With OFR2, we obtain for Mo₃TaTi₂ (Cmmm, #65) (uniaxial strain ε = -1% along [100]) a density of states within about 0.2 eV of the Fermi level of 1.504 states/eV per atom, an energy relative to the unstrained cell of 0.466 meV/atom and a uniaxial stress, positive in tension of -0.822 GPa.

With DFT-HSE06, we obtain for AgLi₃Ge₂O₆ (P2₁, #4) a volume of 12 Å³/atom.

Calculations on CdTlFI₂ (P2₁/m, #11) (cell parameters taken from TlCdFBr₂) with r2SCAN+rVV10 yield a calculated band gap of 2.3 eV.

With SCAN, we obtain for ordered Ga₀.₅Al₀.₅Sb (R3m, #160) (remark: doubtful: it includes the strain energy of another functional's geometry) a formation energy of -0.2 eV/atom.

Calculations on HgLaSbO (P4/nmm, #129) with SCAN+rVV10 yield a calculated band gap of 0.0 eV.

Calculations on SnAu₄Sb (P4mm, #99) with HISS yield a calculated band gap of 0.0 eV.

Calculations on Zn₂Be₂MgS₅ (R3m, #160) with DFT-r2SCAN yield a lattice constant a of 3.695 Å, a lattice constant c of 45.89 Å, a density of 3.061 g/cm³ and a mean distance to the nearest neighbour of 2.218 Å.

Experimentally, BaS2 (C2/c) has a band gap of 2.72 eV (nanostructure, diffuse reflectance). Calculations on barium disulfide (BaS₂) (I4/mcm, #140) with rSCAN yield a calculated band gap of 1.7 eV.

Calculations on GaHf₂C (R-3m, #166) (uniaxial [11-20] strain of +1.5%, laterally clamped) with DFT (LDA) yield a density of states within about 0.2 eV of the Fermi level of 0.294 states/eV per atom and a mean Fermi velocity of 6.138 10⁵ m/s.

Calculations on Y₄PSbBi₂ (P2/m, #10) with PET-MAD-S 1.6 (machine-learned potential) yield an elastic Debye temperature of 251.7 K.

With DFT-r2SCAN, we obtain for PtSrO₃ (Imma, #74) (+2% biaxial strain parallel to (100)) an energy relative to the unstrained cell of 9.805 meV/atom and a mean in-plane stress, positive in tension of 6.130 GPa.

Calculations on ScLiK₂I₂Br₄ (I4/m, #87) (+1.5% biaxial strain in (110), no Poisson relaxation) with DFT-HSE06 yield a calculated band gap of 4.1 eV.